compound, symmetry, method, volume per atom [Å³ per atom], measured
C15 LuNi2, -, PBE, 14.8, volume 14.81 Å³/atom (diffraction)
RbHg2, Imma, r2SCAN, 34.7, -
Sc2ZrAl, I4/mmm, r2SCAN, 21.4, -
La2Ni5C3, P4/mbm, PBE, 14.0, volume 13.98 Å³/atom (diffraction)
Mn3Co2RhAs3, Amm2, r2SCAN, 13.8, -
Ca2Y2Te5, P-3m1, r2SCAN+rVV10, 33.4, -
Co2(TeO3)Cl2, P21/m, r2SCAN+rVV10, 16.3, -
RbV2OTe2, P4/mmm, r2SCAN, 23.7, -
CuPdCr4S8, F-43m, r2SCAN, 17.4, -
CeMg2Si2, P4/mmm, r2SCAN, 21.0, volume 20.83 Å³/atom (diffraction)
Cs3PaO4, Pmm2, r2SCAN, 24.3, -
CaHg2CdF6, P4/nmm, PBEsol, 15.3, -
YCu2, Imma, PBE, 18.1, volume 18.07 Å³/atom (diffraction)
CuCoO2, C2/m, r2SCAN+U, 9.9, CuCoO2 (R-3m): volume 10.05 Å³/atom (diffraction)
half-Heusler ScNiBi, F-43m, r2SCAN+rVV10, 19.7, -
Y(OH)Se·2H2O, Amm2, r2SCAN+rVV10, 10.9, -